W<sub>4</sub>Na<sub>2</sub>O<sub>13</sub> [#2]
functional: r2SCAN+rVV10
shear modulus μ: 31.8 GPa
Young modulus: 82.6 GPa

rutile-type TaO<sub>2</sub>
functional: r²SCAN
net magnetization: 0.00 μB per atom

CuF<sub>3</sub> [#227]
functional: r²SCAN
largest altermagnetic splitting between spin-up and spin-down bands: 0.25 eV
average altermagnetic (AM) splitting of opposite-spin bands: 0.041 eV
energy of the lowest non-altermagnetic order relative to the lowest altermagnetic order: 2.6 meV per magnetic atom

TaWC [P21212], no spin
functional: r²SCAN
bulk modulus K: 318 GPa

FeMn<sub>3</sub> [#194], spin-restricted
functional: GGA-PBE
bulk modulus K: 287 GPa

CaMoO3 [P21/c]
functional: r2SCAN+U
maximum local moment m<sub>max</sub>: 1.10 μ_B
magnetization: 0.00 T
lowest energy among non-FM spin configurations, referenced to FM: -35 meV per magnetic atom

M'-type TaYO<sub>4</sub>, spin-restricted
functional: r²SCAN
volume: 12.3 Å^3/atom
measured: TaYO4 (P2/c): volume = 12.25 Å³/atom (diffraction)

MgFeGe [P4/nmm]
functional: GGA-PBE
ΔH<sub>f</sub>: -0.19 eV/atom